r2SCAN meta-GGA run on Cu2ZnSiSe3S (space group Cm) finished: mean atomic volume = 20.3 Å3/atom
r²SCAN+rVV10 run on Tb6RhBr10 (space group P-1) finished: mean atomic volume = 30.8 Å3/atom
r2SCAN meta-GGA run on Hg2ZnS3 (space group Cmc21) finished: mean atomic volume = 23.6 Å3/atom
r²SCAN+rVV10 run on Ba2Mg2As3 (space group C2/m) finished: mean atomic volume = 28.4 Å3/atom
r2SCAN meta-GGA run on Mg2WO5 (space group Cmcm) finished: mean atomic volume = 12.0 Å3/atom
r2SCAN meta-GGA run on RbGd2CuS4 (space group Cmcm) finished: mean atomic volume = 24.0 Å3/atom [measured: volume 23.69 Å³/atom (153 K, diffraction)]
r2SCAN meta-GGA run on IrAsP (space group P21/c) finished: mean atomic volume = 16.5 Å3/atom
r2SCAN meta-GGA run on Zn2NI (space group Pnma) finished: mean atomic volume = 19.8 Å3/atom